Al5 Nb1 [P6322], +0.8% [0001] uniaxial strain by PBE (remark: without LO-TO splitting) → top optical phonon 350 cm⁻¹
C2 Ge1 Sn2 [R3m] by PET-OMAD-S (machine-learned potential) → lowest optical phonon at the zone centre (negative if imaginary) 28.97 cm⁻¹
La1 O6 Sc2 Y1 [R3] by PBEsol → energy of formation -3.49 eV per atom
Hf1 Nb3 O8 [C222] by LDA (remark: doubtful: it includes the strain energy of another functional's geometry) → energy of formation -3.06 eV per atom
S1 Te1 W1 [P63mc] by r2SCAN (remark: doubtful: it includes the strain energy of another functional's geometry) → energy of formation -0.41 eV per atom
Eu1 Nb2 O7 Sr1 [Cmc21] by PBE+U → largest spin moment on one atom 6.710 μB
Hf1 Pd1 Se4 [P2/m] by PBEsol (remark: doubtful) → density of states within about 0.2 eV of the Fermi level 0.237 states/eV per atom
Mo1 S2 Se2 W1 [P-6m2], -1.5% biaxial strain parallel to (0001) by HSE06@PBE → calculated band gap 1.26 eV [measured: Mo1 S2 Se2 W1 (alloy, P63/mmc): optical gap = 1.74 eV (nanostructure, UV-Vis absorbance)]
Ba3 K2 Sr3 [R3m] by SevenNet-0 (machine-learned potential) (remark: without LO-TO splitting) → top optical phonon 98 cm⁻¹
Nb2 Pd1 S3 Se3 [Cm], -0.8% [010] uniaxial strain by PBE+D3(BJ) → volume 19.7 Å³ per atom
Al1 Ga1 In4 S3 Se3 [Cm], +2% biaxial strain parallel to (001) by PBE+D3(BJ) → longest distance from Se to its first shell of neighbours 2.694 Å, strain normal to the (001) plane -4.416 %
Fe1 La1 Si1 [P4/nmm], +0.5% [110] uniaxial strain by MACE-MPA-0 (machine-learned potential) (remark: without LO-TO splitting) → top optical phonon 339 cm⁻¹
NiAl (nickel monoaluminide) [R-3m] by EAM (force field) → energy relative to the P213 structure 104.2 meV/atom
Fe3 Pd4 Pt1 [I4/mmm], in the unit cell of Fe3Co4Pt by LDA → density of states within about 0.2 eV of the Fermi level 1.215 states/eV per atom, spin polarisation near the Fermi level -31.46 %, largest spin moment on one atom 2.630 μB
Hf1 Si4 V1 [Amm2] by PBEsol → energy of formation -0.50 eV per atom
O4 Si1 Sn1 [C2], -1.5% biaxial strain parallel to (100) by PBE → volume 18.3 Å³ per atom